When TaGa2Ge2 in I4/mmm is calculated with DFT (r2SCAN), the theoretical band gap E_g is 0.00 eV.
We ran DFT (r2SCAN) on YFeBe in Pnma, orthorhombic (NM calculation) and found that its theoretical band gap E_g is 0.00 eV.
When BaMn2Sb2 (I4/mmm) is measured, the band gap is 0.41 eV (tetragonal ThCr2Si2-type, four-probe electrical resistivity). We ran hybrid DFT (HSE06) on BaMn2Sb2 in I4/mmm and found that its theoretical band gap E_g is 0.84 eV.
When K3W2Br9 in P63/m, hexagonal is calculated with HSEsol, the theoretical band gap E_g is 2.03 eV.
We ran hybrid DFT (HSE06) on Sr5CaRu3H18 in P3m1, trigonal and found that its theoretical band gap E_g is 3.67 eV.
We ran DFT (r2SCAN) on Au2RuMoO6 in P1 and found that its theoretical band gap E_g is 0.00 eV.
When WBi in P-3m1, trigonal is calculated with r²SCAN+rVV10, the theoretical band gap E_g is 0.00 eV.
When K36CrAg17Sb18 in P-1, triclinic is calculated with hybrid DFT (HSE06), the theoretical band gap E_g is 1.52 eV.
We ran DFT (r2SCAN) on La2Mg3N4 in P21/m, monoclinic and found that its theoretical band gap E_g is 0.74 eV.
We ran DFT (r2SCAN) on Ti2SiO6 in I-4, tetragonal and found that its theoretical band gap E_g is 2.66 eV.
We ran r²SCANh on Li2GeS3 (lithium metathiogermanate) in Cc, monoclinic and found that its theoretical band gap E_g is 3.16 eV.
We ran DFT (r2SCAN) on ScSi3N5 in Pnma, orthorhombic and found that its theoretical band gap E_g is 3.37 eV.
When CoSb2Te5 in R-3m, rhombohedral is calculated with r²SCAN+rVV10, the theoretical band gap E_g is 0.00 eV.
When InAlSn in Pmma, orthorhombic is calculated with DFT (r2SCAN), the theoretical band gap E_g is 0.00 eV.
We ran r²SCAN+rVV10 on IrAsO5 in C2/m and found that its theoretical band gap E_g is 0.00 eV.
We ran DFT (r2SCAN) on Pd2Cu2H in Cmce, orthorhombic and found that its theoretical band gap E_g is 0.00 eV.